Computed values

beta-AlGaO3 (space group C2/m) by GW (G₀W₀@PBE) → calculated VBM–CBM gap 5.28 eV [expt.: AlGaO3 (alloy, R-3c): band gap = 6.45 eV (film, XPS energy-loss onset)]
MgCdZn2Se4 (space group P3m1) by PBEsol → calculated VBM–CBM gap 0.92 eV
Sb2 Sn1 Te4, atomically thin sheet by HSE06@PBE → calculated VBM–CBM gap 0.85 eV
S4 Te1 Zn5 (space group I4̄m2), (1 0 0) surface, 7.8 Å thick film by LDA → calculated VBM–CBM gap 1.38 eV
LiCdSn (space group P63/mmc), (11-20) surface, 9.6 Å film by PBE → calculated VBM–CBM gap 0.00 eV
O4 Si1 Sn1 (space group Cmmm), (0 1 0) surface, 9.7 Å thick film by HSE06@PBE → calculated VBM–CBM gap 3.04 eV
K1 Na2 S4 Sb1 (space group I4̄2m), (0 0 1) surface, 7.8 Å thick film by HSE06@PBE → calculated VBM–CBM gap 3.49 eV
VCo2NiSi2 (space group P21/m) by PBE → calculated VBM–CBM gap 0.00 eV